Computed values

Q: What does SOGGA give for HfTiTaSn [P4mm]?
A: The mean atomic volume is 18.8 Å3/atom.

Task: estimate the HSE result for Li2InGaSe4 [I-4] (at 1.5 GPa).
Answer: calculated min. direct gap 2.957 eV

Task: estimate the r²SCAN result for BaNiO3 [P63mc] (-1% biaxial strain in the (0001) plane) (remark: doubtful).
Answer: total energy per atom referenced to zero strain 1.930 meV per atom and average in-plane stress (tensile positive) -2.390 GPa

Q: What does r²SCAN give for Mg4SnSiO8 [I-4]?
A: The ρ is 3.543 g/cm^3, the average nearest-neighbor distance is 1.833 Å, the lattice constant a is 7.162 Å, the c-axis length is 6.798 Å and the mean Mg-site bond distance (CN = 4) is 1.973 Å.

Q: What does r2SCANh+SOC give for Na2ThPbSeS3 [Pm]?
A: The calculated min. direct gap is 2.712 eV.

Task: estimate the GLLB-SC result for SrMg2N2 [P-3m1] (+1.5% uniaxial strain along [1-100], other dimensions held).
Answer: calculated min. direct gap 3.771 eV

Q: What does HSE give for Mg2CoPtCu4 [I4/mmm] (remark: not the ground state)?
A: The DOS near E_F (about ±0.2 eV) is 0.259 states/eV per atom, the spin polarization near E_F is 4.67 % and the max. atomic spin moment m_s is 2.015 μ_B.

Task: estimate the GGA-PBEsol result for IrCu2Al [P2/m].
Answer: mean atomic volume 12.7 Å3/atom

Q: What does HISS give for Au2InSn2Sb [P-4m2]?
A: The DOS near E_F (about ±0.2 eV) is 0.343 states/eV per atom.

Task: estimate the HSE result for CdZn6S7 [R3m].
Answer: calculated E_gap 2.84 eV

Q: What does GGA-PBEsol give for Ni4ZnSb [C2/m]?
A: The mean atomic volume is 12.3 Å3/atom.

Experiment gives Ba2P2O7 (Pnma) a volume of 16.33 Å³/atom (298 K, diffraction).
Task: estimate the BEEF-vdW result for Ba2P2O7 [C2/m].
Answer: mean atomic volume 17.2 Å3/atom

Task: estimate the HSE06+D3(BJ) result for ZrSHCl [R3m] (+2.4% uniaxial strain along [1-100], other dimensions held).
Answer: calculated E_gap 2.94 eV

Experiment gives unstrained HgS (F-43m) a volume of 25.05 Å³/atom (diffraction).
Task: estimate the GGA-PBEsol result for beta-HgS [F-43m] (-0.5% uniaxial strain along [001]).
Answer: mean atomic volume 25.6 Å3/atom

Q: What does GGA-PBEsol give for Mo2N [Pnnm]?
A: The DOS near E_F (about ±0.2 eV) is 0.603 states/eV per atom, the direction-averaged ω_p is 5.624 eV and the directionally averaged resistivity–mean free path product is 8.204 10⁻¹⁶ Ω m².

Experiment gives Sr2Cr3As2O2 (I4/mmm) at ambient pressure an ordered moment of 2.68 μB (for Cr, neutron powder diffraction).
Q: What does mBEEF give for Sr2Cr3As2O2 [I-4m2] (at 8 GPa)?
A: The DOS near E_F (about ±0.2 eV) is 0.241 states/eV per atom, the spin polarization near E_F is 4.22 % and the max. atomic spin moment m_s is 3.437 μ_B.

Task: estimate the SCAN+rVV10 result for CaAg2S2 [P-3m1].
Answer: E_form -1.05 eV atom⁻¹

Q: What does r²SCAN give for Zr3CdC [Pm-3m]?
A: The ρ is 6.951 g/cm^3, the average nearest-neighbor distance is 2.471 Å, the lattice constant a is 4.565 Å and the mean Cd-site bond distance (CN = 12) is 3.228 Å.

Q: What does GGA-PBEsol give for K2HgCl4 [C2/m]?
A: The modulus of rigidity (Hill average) is 8.36 GPa, the aggregate Young's modulus Y (VRH) is 21.90 GPa, the Poisson's ratio ν_H in the Hill approximation is 0.310, the v_L (polycrystal) is 2.944 km/s, the transverse sound velocity v_t of the polycrystalline aggregate is 1.545 km/s and the θ_D from elastic constants is 168.4 K.

Task: estimate the GW (G0W0@r2SCAN) result for Ba2GeO4 [I4/mmm].
Answer: calculated min. direct gap 4.984 eV

Measurements on RbYS2 (R-3m) at ambient pressure find a volume of 26.95 Å³/atom (302 K, diffraction).
Task: estimate the PET-OMAD-S (machine-learned potential) result for RbYS2 [R-3m] (at 1 GPa).
Answer: mean atomic volume 25.8 Å3/atom

Task: estimate the MACE-MPA-0 (machine-learned potential) result for Nb2MoRu4Ag [P4/mmm].
Answer: modulus of rigidity (Hill average) 71.16 GPa, aggregate Young's modulus Y (VRH) 194.4 GPa, second-order elastic constant C11 335.3 GPa, second-order elastic constant C12 163.6 GPa, second-order elastic constant C13 225.3 GPa and second-order elastic constant C33 280.6 GPa

Q: What does HSE give for ScLa2Y [I-4m2] (remark: doubtful: the average over energy may be far from the value at the Fermi level itself, and can even change the other way)?
A: The DOS near E_F (about ±0.2 eV) is 1.539 states/eV per atom.

Q: What does r2SCAN+SOC give for Pd2CuSn [P4/mmm]?
A: The DOS near E_F (about ±0.2 eV) is 0.382 states/eV per atom and the avg. Fermi velocity v_F is 7.052 10⁵ m/s.

Q: What does rVV10 give for Sn2BiNbO6 [R3]?
A: The average electron effective mass is 1.14 m0.

Task: estimate the r²SCAN result for LaSc2RhZn2 [I4mm].
Answer: calculated E_gap 0.00 eV

Task: estimate the AM05 result for LaCu2Al3 [P6/mmm].
Answer: second-order elastic constant C33 203.7 GPa, second-order elastic constant C44 81.34 GPa, Poisson's ratio ν_H in the Hill approximation 0.229, v_L (polycrystal) 5.788 km/s, transverse sound velocity v_t of the polycrystalline aggregate 3.430 km/s and θ_D from elastic constants 437.1 K

Task: estimate the DD-RSH-CAM result for BaAuSeF [P4/nmm].
Answer: calculated E_gap 1.51 eV

Q: What does DSH+SOC give for RbIn2TlSe4 [P-6m2]?
A: The calculated min. direct gap is 1.816 eV.

Q: What does GGA-PBEsol give for MgHgS2 [P-4m2]?
A: The second-order elastic constant C13 is 51.96 GPa, the second-order elastic constant C33 is 65.24 GPa, the second-order elastic constant C44 is 24.55 GPa, the Poisson's ratio ν_H in the Hill approximation is 0.370, the v_L (polycrystal) is 4.016 km/s and the transverse sound velocity v_t of the polycrystalline aggregate is 1.824 km/s.

Q: What does r²SCAN give for Na2MnSnS4 [I-4] (+1% biaxial strain in the (001) plane)?
A: The mean atomic volume is 25.3 Å3/atom.

Task: estimate the GGA-PBEsol result for Cs2P2SO5 [Imm2] (remark: doubtful: the cell and its end members may not have kept one structure).
Answer: alloy formation enthalpy from the Immm parent compounds CsPS3 and CsPO3 33.75 meV per atom